Within r²SCAN, Ga$_2$Mn$_3$Y$_3$Ge (P$\bar{6}$2m, No. 189) is found to have an average volume per atom of 20.5 Å³/atom.

Within r²SCAN, AuCdAl (P4/nmm) is found to have an average volume per atom of 20.4 Å³/atom.

V3Mo2O12 (P-1) was studied in r²SCAN, where its average volume per atom equals 12.3 Å³/atom.

Within HSE06, Cu$_2$CaSrP$_2$ (P$\bar{3}$m1, No. 164) is found to have an average volume per atom of 19.7 Å³/atom.

orthorhombic Cu$_3$AsS$_4$ was studied in r²SCAN, where its average volume per atom equals 18.1 Å³/atom. In experiments on it, the volume is 18.46 Å³/atom (diffraction).

Within r2SCAN+rVV10, SnY$_2$Rb$_2$Se$_5$ (P2$_1$/m, No. 11) is found to have an average volume per atom of 32.7 Å³/atom.

Ta$_4$NiSe$_3$ (Pmc2$_1$, No. 26) was studied in r2SCAN+rVV10, where its average volume per atom equals 19.7 Å³/atom.

Within PBE, spinel Sn3N4 (Fd-3m) is found to have an average volume per atom of 13.6 Å³/atom.

AuNi$_4$Y (F$\bar{4}$3m, No. 216) was studied in r²SCAN, where its average volume per atom equals 13.8 Å³/atom.

Within r²SCAN, BaPt(CN)4 (P4/mmm) is found to have an average volume per atom of 21.4 Å³/atom.

MoSrCl$_4$ (P4/mmm, No. 123) was studied in rev-vdW-DF2, where its average volume per atom equals 27.2 Å³/atom.

Within r2SCAN+U, LiSrFeF6 (P21/c) is found to have an average volume per atom of 13.1 Å³/atom.

Within PBE, CsSrI3 (Cmcm) is found to have an average volume per atom of 50.2 Å³/atom.

Within PBE, RuZr$_6$Te$_2$ (P$\bar{6}$2m, No. 189) is found to have an average volume per atom of 21.8 Å³/atom.

Li5Nd3C2 (P4/mmm) was studied in r2SCAN+rVV10, where its average volume per atom equals 23.4 Å³/atom.

TlTe (I4/mcm) was studied in r²SCAN, where its average volume per atom equals 33.7 Å³/atom. In experiments on TlTe (I4/mcm), the volume is 32.37 Å³/atom (diffraction).

Within PBE, Fe3Pt (Fm-3m) is found to have an average volume per atom of 13.1 Å³/atom. In the lab, Fe3Pt (Pm-3m) shows a volume of 14.49 Å³/atom (diffraction).

Within PBE, Ni6Fe3Se4S4 (R3m) is found to have an average volume per atom of 15.7 Å³/atom.

FeGdB$_4$ (Pbam, No. 55) was studied in r²SCAN, where its average volume per atom equals 9.8 Å³/atom.

Within r²SCAN, CuYS$_2$ (P2$_1$2$_1$2$_1$, No. 19) is found to have an average volume per atom of 20.0 Å³/atom. In the lab, CuYS2 (Pnma) shows a volume of 21.06 Å³/atom (diffraction).

PrRbSe$_2$ (R$\bar{3}$m, No. 166) was studied in PBE, where its average volume per atom equals 33.9 Å³/atom. Experimentally, it has a volume of 32.34 Å³/atom (153 K, diffraction).

ilmenite-type VMnO$_3$ (P$\bar{1}$, No. 2) was studied in r2SCAN+U, where its average volume per atom equals 10.6 Å³/atom.

Within r²SCAN, Hg$_4$SO$_4$ (P1, No. 1) is found to have an average volume per atom of 20.2 Å³/atom.

Within r2SCAN+U, Fe$_2$O$_3$ (C2, No. 5) is found to have an average volume per atom of 10.4 Å³/atom. Experiment gives Fe2O3 (R-3c) a volume of 10.06 Å³/atom (diffraction).